Computed values

compound, symmetry, functional, remark, result, experiment
monoclinic Ba2 Cs3 O6 Ta1, #12, r²SCAN+rVV10, -, formation energy -2.57 eV atom⁻¹, -
monoclinic Ni5 V1, #10, r²SCAN, -, shear modulus 92 GPa; modulus of elasticity 241 GPa, -
triclinic Ag1 Al2 F7(-111) surface, #2, r²SCAN, perhaps lowered by a distortion, surface formation energy 0.60 J/m^2, -
Na2ZnGeO4, I-4, HSE, -, formation energy -1.77 eV atom⁻¹, -
tetragonal Ba1 F1 K1 Te1, #129, r²SCAN+rVV10, -, calculated band gap 2.41 eV, -
monoclinic Cd14 Se16 Sn1, #8, r²SCAN, -, formation energy -0.70 eV atom⁻¹, -
monoclinic B1 Ge15 Rh16, #6, r²SCAN, -, volume 15.0 A^3/atom, -
rhombohedral Ba1 Lu2 Te4, #166, r²SCAN+rVV10, -, volume 35.3 A^3/atom, "Ba1 Lu2 Te4 (Pnma): volume 33.78 Å³/atom (293 K, diffraction)"